{"formula": "KNaTlPO4", "sg": "I-4", "xc": "WC", "mean atomic volume [Å3/atom]": 15.8}
{"formula": "NbIrSi", "sg": "F-43m", "xc": "r2SCAN meta-GGA", "mean atomic volume [Å3/atom]": 17.3, "experimental value": "NbIrSi (Pnma): volume = 14.76 Å³/atom (diffraction)"}
{"formula": "Cr2N", "sg": "I41/amd", "xc": "r2SCAN meta-GGA", "DOS within ~0.2 eV of E_F [states/eV per atom]": 0.970}
{"formula": "AsTe2", "sg": "C2/m", "case": "uniaxial strain ε = -1% along [100]", "xc": "rev-vdW-DF2", "distance from Te to its farthest first-shell neighbor [Å]": 2.967, "average strain perpendicular to the loading direction [%]": 0.465}
{"formula": "Ta2Co3NiSi4", "sg": "P-4m2", "xc": "DFT-LDA", "remark": "doubtful", "elastic stiffness constant C33 [GPa]": 391.1, "elastic stiffness constant C44 [GPa]": 103.7, "Voigt-Reuss-Hill Poisson ratio ν_VRH": 0.304, "aggregate compressional wave velocity V_P [km/s]": 6.299, "polycrystalline transverse sound velocity [km/s]": 3.344, "Debye temperature from elastic constants [K]": 483.9}
{"formula": "MnSe", "sg": "R-3m", "xc": "DFT-LDA", "highest spin magnetic moment among all atomic sites [Bohr magnetons]": 3.901, "m_h* (harmonic average over directions) [m0]": 0.200}
{"formula": "Mg3CdHf4Co6", "sg": "Pm", "xc": "r2SCAN meta-GGA", "average distance from the Co site to the atoms in its nearest-neighbour shell [Å]": 2.749}
{"formula": "SbAlBr6", "sg": "C2/m", "xc": "r²SCAN+rVV10", "calculated VBM–CBM gap [eV]": 3.16}
{"formula": "Sc4ZrFe5", "sg": "P4/mmm", "case": "P = 2 GPa", "xc": "HSE06 hybrid DFT", "magnetization M [μ_B/atom]": 0.74}
{"formula": "Re2AlGaSi2", "sg": "P4mm", "xc": "GGA-PBEsol", "mean atomic volume [Å3/atom]": 13.5}
{"formula": "AsCl3", "sg": "R-3", "case": "P = 4 GPa", "xc": "DFT-LDA", "remark": "doubtful: it relaxed to a cell whose proportions differ from the given one's by over 8%", "mean atomic volume [Å3/atom]": 21.0}
{"formula": "L12 Pt3In", "sg": "Pm-3m", "case": "-1.6% uniaxial strain along [110]", "xc": "HSE06 hybrid DFT", "calculated VBM–CBM gap [eV]": 0.00, "experimental value": "unstrained Pt3In (Cu3Au type, Pm-3m): band gap = 0 eV (a metal, no gap)"}
{"formula": "As2Se3", "sg": "C2/m", "case": "at 4.5 GPa", "xc": "GLLB-SC", "calculated VBM–CBM gap [eV]": 0.69, "experimental value": "As2Se3 (amorphous) at ambient pressure: optical gap = 1.8 eV (approximate)"}
{"formula": "tetragonal SrRuO3", "sg": "I4/mcm", "case": "P = 3 GPa", "xc": "r2SCAN meta-GGA", "mean atomic volume [Å3/atom]": 12.0, "experimental value": "SrRuO3 (Pnma) at ambient pressure: volume = 12.08 Å³/atom (diffraction)"}
{"formula": "BaSrAu3", "sg": "Amm2", "xc": "MACE-MPA-0 (machine-learned potential)", "mean atomic volume [Å3/atom]": 30.2}
{"formula": "InGa2N2Sb", "sg": "P3m1", "xc": "DFT-LDA", "DOS within ~0.2 eV of E_F [states/eV per atom]": 0.191}